First-principles data

DFT-HSE06 gives the titanium oxide TiO2 [Pmmn, orthorhombic] a theoretical Eg^dir of 4.70 eV. Experimentally, TiO2 (anatase, I41/amd) has a smallest direct gap of 3.5 eV.

DFT-HSE06 gives LiY3SiSe6S [P21] a theoretical Eg^dir of 2.75 eV.

DFT-HSE06 predicts that ErTaO4 [I41/a] (remark: 4f levels left out) has a theoretical Eg^dir of 6.50 eV.

DFT-HSE06 gives the potassium lutetium telluride KLuTe2 [R-3m, rhombohedral] a theoretical Eg^dir of 3.14 eV.

DFT-HSE06 predicts that rhombohedral NbScPb2O6 [R3m, rhombohedral] has a theoretical Eg^dir of 4.05 eV. Experimentally, NbScPb2O6 (alloy, Pm-3m) has a band gap of 3.2 eV (optical absorption edge).

DFT-HSE06 gives TlAgSb2Te4 [R-3m] a theoretical Eg^dir of 0.60 eV.

DFT-HSE06 gives the calcium titanium arsenide Ca5Ti2As6 [Pbam, orthorhombic] a theoretical Eg^dir of 1.41 eV.

DFT-HSE06 predicts that the lithium calcium arsenide LiCaAs [Pnma, orthorhombic] has a theoretical Eg^dir of 1.84 eV.

DFT-HSE06 predicts that the potassium zinc tin selenide K2ZnSnSe4 [I-4, tetragonal] has a theoretical Eg^dir of 2.34 eV.

DFT-HSE06 predicts that the potassium barium tungsten oxide K2BaW2O8 [R-3m, rhombohedral] has a theoretical Eg^dir of 6.46 eV.

DFT-HSE06 predicts that Zn4TeO7 [F-43m] has a theoretical Eg^dir of 1.67 eV, a crystal density of 5.29 g/cm³ and a formation energy with respect to competing phases of 120 meV/atom.

DFT-HSE06 predicts that the sodium cadmium arsenide Na4CdAs2 [R-3m, rhombohedral] has a theoretical Eg^dir of 1.20 eV, a crystal density of 2.93 g/cm³ and a formation energy with respect to competing phases of 13 meV/atom.

DFT-HSE06 predicts that K3YF6 [Fm-3m] has a theoretical Eg^dir of 7.96 eV.

DFT-HSE06 predicts that K2NaIrF6 [Fm-3m] has a theoretical Eg^dir of 4.68 eV.

DFT-HSE06 gives K2NiF4-type CdCs2Cl4 a theoretical Eg^dir of 5.05 eV.

DFT-HSE06 gives GaZn3YBaO7 [P63mc, hexagonal] a theoretical Eg^dir of 4.06 eV.

DFT-HSE06 predicts that the rubidium copper fluoride RbCuF6 [R-3, rhombohedral] has a theoretical Eg^dir of 2.88 eV.

DFT-HSE06 gives the magnesium tin oxide Mg2SnO4 [Pbam, orthorhombic] a theoretical Eg^dir of 4.75 eV.

HSE06+D3 predicts that HgIBr [Cmc21, orthorhombic] has a theoretical Eg^dir of 2.94 eV, a crystal density of 6.53 g/cm³ and a formation energy with respect to competing phases of 12 meV/atom. Experiment gives HgIBr (alloy, Cmc21) a band gap of 2.7 eV (approximate absorption edge from UV-vis diffuse reflectance).

DFT-HSE06 gives Na3YBi2 intermetallic [P-3m1, trigonal] a theoretical Eg^dir of 0.58 eV.

DFT-HSE06 gives the cesium strontium magnesium bromide Cs2SrMgBr6 [P-3m1, trigonal] a theoretical Eg^dir of 5.25 eV.

HSE06+D3 predicts that In2Se3 [C2] has a theoretical Eg^dir of 1.65 eV, a crystal density of 6.26 g/cm³ and a formation energy with respect to competing phases of -31 meV/atom. In the lab, In2Se3 (P63/mmc) shows a density of 5.67 g/cm³. In the lab, In2Se3 (phase not stated) shows a smallest direct gap of 1.42 eV (direct).

DFT-HSE06 gives CuZn4PS3 [P3m1] a theoretical Eg^dir of 0.80 eV, a crystal density of 4.40 g/cm³ and a formation energy with respect to competing phases of 26 meV/atom.

HSE06+D3 predicts that the molybdenum oxide MoO3 [P21, monoclinic] has a theoretical Eg^dir of 3.33 eV and a crystal density of 4.38 g/cm³. When MoO3 (Pnma) is measured, the density is 4.696 g/cm³ (299 K). When MoO3 (orthorhombic alpha-MoO3, Pnma) is measured, the smallest direct gap is 3.2 eV (nanostructure, diffuse reflectance spectroscopy).